formula	space group	system	method	calculated energy band gap [eV]	measured
Ca4Zn4Si3Ge	Imm2	-	HSEsol	0.0	-
HfSnO4	Cmmm	1 + 1 superlattice	GLLB-SC	4.9	-
Mg4ZnCd3In4	P-43m	-	DFT-HSE06	0.0	-
Hf$_3$TiCN$_3$	P4/mmm	-	DFT-r2SCAN	0.0	-
Ca$_2$HgI$_4$	R$\bar{3}$m	-	vdW-DF2	3.4	-
Hf$_3$Si$_4$C$_7$	R3m	in the unit cell of Ti$_3$Si$_4$C$_7$	optB88-vdW	0.8	-
In3NPAs	P3m1	at 2 GPa	HSEsol	0.0	-
Rb$_2$PbZnF$_6$	Fm$\bar{3}$m	P = 7.5 GPa	DFT-HSE06	5.4	-
Ti$_3$SnO$_8$	P$\bar{4}$3m	-	DFT-HSE06	3.9	-
ordered ZnS$_{0.5}$Te$_{0.5}$	P3m1	-2.4% biaxial strain parallel to (11$\bar{2}$0)	DFT-HSE06	1.2	unstrained ZnS0.5Te0.5 (alloy): band gap 2.36 eV
YTa$_2$Si$_2$C	P4/mmm	in the unit cell of YMo$_2$Si$_2$C	SCAN+rVV10	0.0	-
CsKIn2Pb2	P4mm	+3.38% shear strain between [100] and [001]	DFT-HSE06	0.0	-
CsHPo	Amm2	-	DFT-HSE06	0.0	-
MgGa$_2$Se$_4$	I$\bar{4}$2m	-	MS2	1.7	MgGa2Se4 (defect chalcopyrite-like, tetragonal, I-4): band gap 2.96 eV (powder, 300 K, UV-Vis-NIR diffuse reflectance)
HfTa$_2$Nb$_3$C$_6$	P4mm	-	HSE03+SOC	0.0	-
AsS2	C2/m	on the lattice of SbS2	rVV10	1.0	-
ordered Mg$_{0.25}$Zn$_{0.25}$Cd$_{0.5}$Te	Cm	-	GW (G0W0@r2SCAN)	2.2	-
MgCd$_2$WO$_6$	R3	+1.5% [0001]/[11$\bar{2}$0] shear strain	DFT-HSE06	4.0	-
MgZnO2	Pmn21	-0.8% biaxial strain in the (001) plane	DFT-HSE06	3.5	MgZnO2 (alloy, P63mc): band gap 4.5 eV (film)
CdGe$_2$SeTe$_2$	P3m1	-	DFT-HSE06	0.4	-
ordered Sn$_{0.3}$Ge$_{0.6}$Si$_{0.1}$	R3m	-	DFT-HSE06	0.0	-
NbSbP₂O₁₀	P4mm	+1.6% biaxial strain in the (001) plane	MN15-L	2.5	-
Ba$_4$PI$_4$Br	C2/m	-1.6% biaxial strain parallel to (100)	vdW-DF-cx	1.8	-
ordered In$_{0.5}$Al$_{0.5}$GaSe$_3$	Cm	-	DD-RSH-CAM+SOC	1.5	-
LuAlTa$_2$O$_8$	Imm2	-	vdW-DF-cx	2.8	-
MgPb2SSe2	P3m1	-	DFT-HSE06	0.8	-
Ti$_3$Si$_2$	P4/mbm	-	BEEF-vdW	0.0	-
Co$_5$Al$_4$Ge	P4/mmm	under uniaxial strain of +1% in the [001] direction	r2SCAN+rVV10	0.0	-
GaAlPAs	R3m	on the lattice of InAlPAs	MS2	1.1	-
Sc4TiC4	I4/m	-	MS2	0.0	-
AgCu$_3$Pt$_2$	P3m1	-	r2SCAN-L	0.0	-
ordered Sn$_{0.5}$Ge$_{0.5}$S$_{0.25}$Te$_{0.75}$	R3m	+3% biaxial strain parallel to (0001)	DFT-HSE06	0.8	-